Calculated properties

Task: estimate the PBE result for the Fe-Ni compound FeNi2 (space group Cmmm, #65).
Answer: volume 11 Å³ per atom

Q: What does PBE give for Hf2S (dihafnium sulfide) (space group P63/mmc, #194) (ε_biax = -0.75% in the (11-20) plane)?
A: The volume is 19 Å³ per atom.

Q: What does r²SCAN give for Al3InGa2N6 (space group P3m1)?
A: The volume is 12 Å³ per atom.

Task: estimate the PET-OMat-S (machine-learned potential) result for the lithium lanthanum tungsten selenide LiLaW2Se8 (space group I-4, #82).
Answer: volume 28 Å³ per atom

Q: What does PBE give for TaVAsP (space group Imm2, #44)?
A: The volume is 16 Å³ per atom.

Task: estimate the r²SCAN result for Si5C (space group I-4m2, #119) (+2% uniaxial strain parallel to [001]).
Answer: volume 17 Å³ per atom

Task: estimate the PBEsol result for CSi9 (space group I-4, #82).
Answer: volume 18 Å³ per atom

Q: What does PET-MAD-S 1.6 (machine-learned potential) give for Pb2SbBr (space group P4/mmm)?
A: The volume is 33 Å³ per atom.

Q: What does PET-OMAD-S (machine-learned potential) give for Y2AlP3 (space group P-6m2)?
A: The volume is 20 Å³ per atom.

Task: estimate the SCAN result for the Ag-Al compound AgAl (space group P-6m2, #187) (ε_biax = -1.6% in the (0001) plane).
Answer: volume 16 Å³ per atom
As measured, unstrained AgAl (R-3m) has a volume of 17.18 Å³/atom (diffraction).

Task: estimate the PBEsol result for TaN (tantalum nitride) (space group P63mc, #186).
Answer: volume 13 Å³ per atom
In the lab, TaN (P6/mmm) shows a volume of 11.31 Å³/atom (diffraction).

Q: What does PBE give for TiGeC2 (space group P63mc, #186) (under 6 GPa)?
A: The volume is 12 Å³ per atom.

Task: estimate the PBEsol result for the Ca-Pb compound Ca3Pb (space group Pm-3m, #221) (ε_biax = -1% in the (110) plane).
Answer: volume 31 Å³ per atom

Q: What does PBEsol give for the scandium thallium molybdenum oxide ScTlMo2O8 (space group P-3m1, #164) (-2.4% uniaxial strain parallel to [0001])?
A: The volume is 18 Å³ per atom.

Q: What does PET-OMat-S (machine-learned potential) give for the Fe-Co-Ni compound Fe2Co3Ni3 (space group P4mm, #99)?
A: The volume is 11 Å³ per atom.

Q: What does GFN1-xTB (tight binding) give for Si3CGe2 (space group P3m1) (-1% biaxial strain in the (10-10) plane)?
A: The volume is 20 Å³ per atom.

Q: What does LDA give for SnOS (space group P213, #198)?
A: The volume is 15 Å³ per atom.

Q: What does MEAM (force field) give for 8H-silicon carbide (space group P63mc, #186) (ε_biax = +2% in the (0001) plane)?
A: The volume is 11 Å³ per atom.
Experiment gives unstrained SiC (8-layer polytype, P63mc) a volume of 10.34 Å³/atom (diffraction).

Task: estimate the BLYP result for WC-type VN (space group P-6m2).
Answer: volume 9 Å³ per atom
Experimentally, VN (Fm-3m) has a volume of 8.82 Å³/atom (293 K, diffraction).

Q: What does PET-MAD-S 1.6 (machine-learned potential) give for PbSi3CGe3 (space group Cm, #8)?
A: The volume is 20 Å³ per atom.

Task: estimate the rev-vdW-DF2 result for SbBN2 (space group Pmmn, #59).
Answer: volume 12 Å³ per atom

Q: What does SCAN give for the zinc cadmium oxide ZnCdO2 (space group P4/mmm, #123) (ε_biax = +3.6% in the (100) plane)?
A: The volume is 12 Å³ per atom.

Task: estimate the PET-MAD-S 1.6 (machine-learned potential) result for chalcopyrite zinc tin antimonide (-0.8% uniaxial strain parallel to [001]).
Answer: volume 31 Å³ per atom

Task: estimate the r²SCAN result for cubic germanium selenide.
Answer: volume 22 Å³ per atom
Experiment gives GeSe (Pnma) a volume of 22.57 Å³/atom (diffraction).

Task: estimate the PET-OMAD-S (machine-learned potential) result for Ti2HfCN2 (space group P3m1, #156) (ε_biax = -1.5% in the (11-20) plane).
Answer: volume 10 Å³ per atom

Task: estimate the SevenNet-l3i5 (machine-learned potential) result for the hafnium molybdenum nitride HfMo4N5 (space group C2/m, #12).
Answer: volume 11 Å³ per atom

Q: What does r²SCAN give for the Au-Cu-Sn compound AuCuSn2 (space group P3m1, #156) (ε_biax = -2.4% in the (0001) plane)?
A: The volume is 20 Å³ per atom.

Task: estimate the PBE result for Ti2V2Si3Ge (space group Pm, #6) (+1% uniaxial strain parallel to [010]).
Answer: volume 14 Å³ per atom

Task: estimate the MS2 result for GeSi5C5Sn (space group R3, #146) (ε_biax = -1% in the (0001) plane).
Answer: volume 12 Å³ per atom

Task: estimate the LDA result for Co2PAs (space group P-6m2, #187).
Answer: volume 12 Å³ per atom

Task: estimate the PBEsol result for Mn3Ge (space group P63/mmc).
Answer: volume 11 Å³ per atom

Q: What does PET-OMAD-S+D3(BJ) (machine-learned potential) give for MgGeNP (space group P3m1, #156) (+1% uniaxial strain parallel to [11-20])?
A: The volume is 16 Å³ per atom.